Calculations on hexagonal Li3Sb ((0001) plane strained biaxially by +3.6%) with PET-MAD-S 1.6 (machine-learned potential) yield a volume of 21 Å³ per atom. Measurements on unstrained Li3Sb (P63/mmc) find a volume of 19.88 Å³/atom (diffraction).
Calculations on Rb4SiO4 (space group P-1) (under uniaxial strain of -2% in the [100] direction) with r²SCAN yield an energy relative to the unstrained cell of 0.805 meV/atom and a uniaxial stress, positive in tension of -0.611 GPa.
With LDA, we obtain for SrAg3 (space group R-3m) a density of states within about 0.2 eV of the Fermi level of 0.364 states/eV per atom and a mean Fermi velocity of 8.480 10⁵ m/s.
Calculations on BaGa2O4 (space group Pnma) with evGW0@r²SCAN yield a calculated smallest direct gap of 4.130 eV.
Calculations on BaMgAu2As2 (space group P-3m1) with AM05 yield a formation energy of -0.7 eV per atom.
With r²SCAN, we obtain for Hf2ZrSiO8 (space group Cmm2) a mean electron effective mass of 0.83 electron masses.
Calculations on Fe4Co4SiGe3 (space group Cc) with HSE12s (remark: doubtful: the cells may be in different spin or electronic states, so their differences needn't come from the stated change) yield a density of states within about 0.4 eV of the Fermi level of 0.216 states/eV per atom and a spin polarisation near the Fermi level of -1.40 %.
With r²SCAN, we obtain for ε-Ag3Sn a formation energy of 0.0 eV per atom. When it is measured, the formation enthalpy is -16.8 kJ/mol (298 K).